Calculated properties

Calculations on Cr5Ir (space group P4/mmm) (-2% biaxial strain in the (100) plane) with PET-OMat-S (machine-learned potential) yield a strain-induced change in total energy of 12.78 meV atom⁻¹ and an average of the two in-plane principal stresses (tension taken as positive) of -8.559 GPa.
Calculations on Li2MgF4 (space group Cmmm) with AM05 yield a formation energy per atom of -3.19 eV per atom.
Calculations on Mg₃Au₄Al intermetallic (space group #139) with PET-MAD-S 1.6 (machine-learned potential) yield a softest optical mode frequency at q = 0 (negative if unstable) of 38.87 cm-1.
Calculations on wurtzite-stannite copper zinc germanium sulfide with DFT (LDA) yield a calculated band gap Eg of 0.56 eV. Experiment gives it a band gap of 2.04 eV (orthorhombic).
With DFT (r2SCAN), we obtain for Sc₂BiS (scandium bismuth sulfide) (space group #166) a lattice parameter a of 3.902 angstrom, a c of 19.96 angstrom, a D_calc of 6.262 g/cm3 and a mean nearest-neighbor separation of 2.731 angstrom.
Calculations on wurtzite aluminum arsenide (uniaxial strain ε = -2% along [0001]) with GFN1-xTB (tight binding) yield a V/N of 21.5 Å3/atom. Measurements on unstrained AlAs (F-43m) find a volume of 22.67 Å³/atom (diffraction).
Calculations on Au₆ZnGa intermetallic (space group #187) with DFT-PBEsol yield a calculated band gap Eg of 0.00 eV.
Calculations on Mn₃AsCl₂Br (space group #6) ((010) biaxial strain, ε = -1.5%) with DFT (LDA) yield an electronic density of states near the Fermi level (within about 0.2 eV) of 0.738 states/eV per atom, a near-EF spin polarization of -88.49 % and a largest atomic spin magnetic moment of 4.458 Bohr magnetons.
With rVV10, we obtain for Ag5GaAs (space group P4/mmm) a calculated band gap Eg of 0.00 eV.
Calculations on GaVO₄ (gallium vanadate) (space group #88) with SCAN yield a conduction-band effective mass of 1.91 m_e.
With DFT (r2SCAN), we obtain for HgPbS (mercury lead sulfide) (space group #156) an optical absorption threshold at 10 per micron of 1.508 eV, a reflectance (589 nm) of 45.14 %, a refractive index at 589 nm of 4.541, an imaginary refractive index (589 nm) of 1.551, a refractive index at 193 nm of 0.882 and an imaginary refractive index (193 nm) of 1.847.
Calculations on ordered CaMgSi₀.₇₅Ge₀.₂₅ (space group #107) ((001) biaxial strain, ε = +1.5%) with DFT (r2SCAN) yield a strain-induced change in total energy of 3.099 meV atom⁻¹ and an average of the two in-plane principal stresses (tension taken as positive) of 1.426 GPa.
With DFT-PBEsol, we obtain for Li₂SrGeS₃Se (space group #8) (at the lattice parameters of Li₂BaGeS₃Se) a conduction-band effective mass of 0.44 m_e.
With hybrid DFT (HSE06), we obtain for CdSnAsP (space group P1) (remark: doubtful: it includes the strain energy of another functional's geometry) a formation energy per atom of -0.15 eV per atom.
Calculations on Pd₃Cd intermetallic (space group #221) with DFT-PBEsol yield an electronic density of states near the Fermi level (within about 0.2 eV) of 1.025 states/eV per atom, a mean magnitude of the group velocity on the Fermi surface of 3.663 10⁵ m/s, a G_VRH of 43.35 GPa, an E_VRH of 119.8 GPa, an elastic modulus C11 of 196.3 GPa and an elastic modulus C12 of 154.7 GPa.
With DFT (r2SCAN), we obtain for Ga₄In₃N₇ (gallium indium nitride) (space group #160) a V/N of 10.8 Å3/atom.